Simulation summary

Task: estimate the r²SCAN+rVV10 result for ordered BeTe₀.₇₅S₀.₂₅ [P4̄m2, No. 115].
Answer: formation energy from the elements -0.58 eV atom⁻¹

Task: estimate the r²SCAN+U result for LiNiC3O6 [P-31m].
Answer: shear modulus μ 5 GPa and Young's modulus 14 GPa

Q: What does r²SCAN+rVV10 give for monoclinic SiP₂O₇ [P2₁/c, No. 14]?
A: The atomic volume is 10.7 Å³ per atom.
In experiments on SiP2O7 (P21/c), the volume is 10.88 Å³/atom (diffraction).

Q: What does Ziman's formula (on r²SCAN's electron-phonon coupling, with PBEsol's spin-orbit correction) give for K₂Pd₂Sn [Immm, No. 71] (spin-orbit: if heavy)?
A: The phonon-limited TCR at room temperature (r2SCAN, including any SOC correction) is 0.341 % per K.

Task: estimate the DFT (r2SCAN) result for YZrPd₆ [P4/mmm, No. 123].
Answer: ρ(300 K) for 8 nm × 8 nm wire (r2SCAN, SOC-corrected where applicable) 13.5 uOhm cm, r2SCAN Drude scattering time τ of electrons at room temperature, including any SOC correction 48.9 fs, r2SCAN Ziman electron-phonon resistivity at 77 K, SOC-corrected where applicable 0.96 uOhm cm, r2SCAN plasma energy including any spin-orbit correction 4.02 eV, phonon-limited temperature coefficient of resistivity α (300 K) 0.360 % per K and maximum-to-minimum directional resistivity ratio from r2SCAN with any spin-orbit coupling correction 1.12

Task: estimate the DFT (r2SCAN) result for CsCuSe2 [P21/c].
Answer: formation energy from the elements -0.67 eV atom⁻¹

Q: What does AMSET without the carriers' screening of phonons (r²SCAN's bands fitted to HSE06's, with spin-orbit coupling) give for GeSiO₃ [R3̄, No. 148]?
A: The POP share of the total hole scattering rate at 900 K (pure crystal) is 95 %, the thermoelectric power factor (PF) anisotropy ratio, best/worst axis, with hole doping optimized for the best axis (AMSET, T = 900 K) is 1.4, the peak thermoelectric power factor (PF) for holes along the most favorable axis calculated with AMSET at 900 K is 3.5 μW/(cm K²), the AMSET electrical conductivity at 900 K for a hole concentration of 10¹⁹ cm⁻³ is 16 S/cm and the AMSET carrier mobility at a p-type doping level of 10¹⁹ cm⁻³ and T = 900 K is 10 cm² V⁻¹ s⁻¹.

Q: What does DFT (r2SCAN) give for La2SnO [P4/nmm]?
A: The volumetric mass density is 6.42 g/cc, the energy relative to competing phases is -6 meV/atom, the E_coh is 5.57 eV atom⁻¹ and the density of states at the Fermi level is 0.28 per eV per atom.

Task: estimate the DFT (r2SCAN) result for Cu₂Sn [P4/nmm, No. 129].
Answer: energy width of the hyperbolic regime 0.00 eV, C* 5, CIE 1976 lightness (L*) 83, a* (+ red, − green) 4, CIELAB b* -3 and smallest eigenvalue of the plasma frequency tensor 7.41 eV

Task: estimate the r²SCAN+rVV10 result for CePO4 [P6222].
Answer: volumetric mass density 4.13 g/cc, energy relative to competing phases 56 meV/atom and E_coh 6.45 eV atom⁻¹
Measurements on CePO4 (P6222) find a density of 4.19 g/cm³ (hexagonal).

Task: estimate the DFT (r2SCAN) result for Tm₂Sc₃S₆ [C2/m, No. 12].
Answer: shear modulus μ 58 GPa and Young's modulus 141 GPa

Task: estimate the Boltzmann equation in PET-MAD, on a structure that the potential relaxed and DFT didn't result for Hf₂N₂S [P3̄m1, No. 164] (temperature: 300).
Answer: wave-like tunneling fraction of κL at room temperature from the Boltzmann transport equation with a machine learning potential 0.80 %, τ_4ph⁻¹/τ_tot⁻¹ for heat-carrying phonons at room temperature (machine-learned potential, Boltzmann equation) 4.8 %, cutoff MFP giving half of the total lattice thermal conductivity at room temperature by the BTE with a machine-learned force field 29.2 nm, lattice thermal conductivity κa at room temperature (Boltzmann transport, ML potential) 14.11 W m⁻¹ K⁻¹, κL along b at room temperature (BTE, MLIP) 14.11 W m⁻¹ K⁻¹ and lattice thermal conductivity along the c axis at room temperature (BTE, MLIP) 7.96 W m⁻¹ K⁻¹

Task: estimate the DFT (r2SCAN) result for the CoNiGa₂(110) surface [P4/mmm, No. 123].
Answer: electron work function 4.84 eV

Q: What does vdW-DF-cx give for SbTe₂ [P3̄m1, No. 164]?
A: The total magnetic moment per atom is 0.00 μ_B/atom.

Task: estimate the DFT (r2SCAN) result for the Pd₄AuB(401̄) surface [C2/m, No. 12].
Answer: surface formation energy 1.57 J m-2

Q: What does r²SCAN+U give for MgTi₂O₅ [C2/c, No. 15]?
A: The four-phonon scattering fraction for heat-carrying modes at room temperature from the Boltzmann transport equation with r2SCAN+U is 5.3 %.